Simulation summary

WZrSi₄ (space group F222) by PET-OMat-S (machine-learned potential) -> bulk modulus 162 GPa
Al₂In₄P₅As (space group Pm) by PET-OMAD-S (machine-learned potential) -> bulk modulus 68 GPa
Ni2AlSb (space group P4mm) by MACE-MPA-0 (machine-learned potential) -> bulk modulus 95 GPa
Hg₃STe₂ (space group I4̄m2) by Stillinger-Weber (force field) -> bulk modulus 49 GPa
Sn₂SrPbO₆ (space group P4/mmm) by MACE-MPA-0 (machine-learned potential) -> bulk modulus 141 GPa
cubic NbCaO₃ by PBE -> bulk modulus 179 GPa
wurtzite HgS (space group P63mc) by PBE -> bulk modulus 50 GPa; vs experiment: HgS (cinnabar, P3121): bulk modulus = 19.4 GPa (powder, compressibility data)
AlAgCs₂F₆ (space group Fm3̄m) by PBE -> bulk modulus 40 GPa
ordered Ge₂.₅Si₀.₅N₄ (space group R3̄m) by PET-MAD-S 1.6+D3(BJ) (machine-learned potential) -> bulk modulus 252 GPa
Mn₃Fe₁₃ (space group P4/mmm) by MEAM (force field) -> bulk modulus 165 GPa
molybdenum mononitride (space group P6₃/mmc) by PBEsol -> bulk modulus 383 GPa; vs experiment: MoN (P63mc): bulk modulus = 345 GPa (powder, synchrotron X-ray diffraction in a diamond anvil cell)
ordered CdSe₀.₈Te₀.₂ (space group I4̄m2) by PET-OMat-S+D3(BJ) (machine-learned potential) -> bulk modulus 48 GPa
GaIn₂Sb₃ (space group Cm) by MACE-MPA-0 (machine-learned potential) -> bulk modulus 43 GPa
ordered LuGa₀.₅Al₀.₅O₃ (space group Cm) by SevenNet-0+D3(BJ) (machine-learned potential) -> bulk modulus 154 GPa
ordered AgCl₀.₅Br₀.₅ (space group R3̄m) by SevenNet-0 (machine-learned potential) -> bulk modulus 42 GPa
epsilon-indium monoselenide by PET-OMAD-S+D3(BJ) (machine-learned potential) -> bulk modulus 36 GPa; vs experiment: InSe (R3m): bulk modulus = 34.6 GPa (the Reuss average, a lower bound, from the elastic constants)